| compound | space group | experimental value | functional | result |
|---|---|---|---|---|
| rutile-type silicon dioxide | - | shear modulus 220 GPa (ultrasonic sound velocities), Young's modulus 531 GPa (ultrasonic sound velocities), C11 453 GPa (stishovite (rutile structure), 298 K), C12 211 GPa (stishovite (rutile structure), 298 K), C13 204 GPa (stishovite, Brillouin scattering), C33 776 GPa (stishovite (rutile structure), 298 K) | PET-OMat-S (machine-learned potential) | shear modulus (VRH average) 195.9 GPa; Hill-averaged Young's modulus 471.7 GPa; stiffness matrix element C11 371.6 GPa; stiffness matrix element C12 166.8 GPa; stiffness matrix element C13 178.7 GPa; stiffness matrix element C33 687.7 GPa |
| BAlP2 | P-4m2 | - | MACE-MPA-0+D3(BJ) (machine-learned potential) | shear modulus (VRH average) 42.15 GPa; Hill-averaged Young's modulus 108.2 GPa; stiffness matrix element C11 128.6 GPa; stiffness matrix element C12 31.21 GPa; stiffness matrix element C13 72.11 GPa; stiffness matrix element C33 181.3 GPa |
| GaSc₂N₃ | P3m1, trigonal | - | PBE | shear modulus (VRH average) 50.31 GPa; Hill-averaged Young's modulus 134.6 GPa; stiffness matrix element C11 231.4 GPa; stiffness matrix element C12 116.7 GPa; stiffness matrix element C13 116.2 GPa |
| RuFeS4 | P2/m | - | r2SCAN | shear modulus (VRH average) 123.0 GPa; Hill-averaged Young's modulus 294.2 GPa; Hill-averaged Poisson ratio 0.196; speed of sound (longitudinal, polycrystalline) 7.729 km/s; polycrystalline transverse sound velocity 4.753 km/s |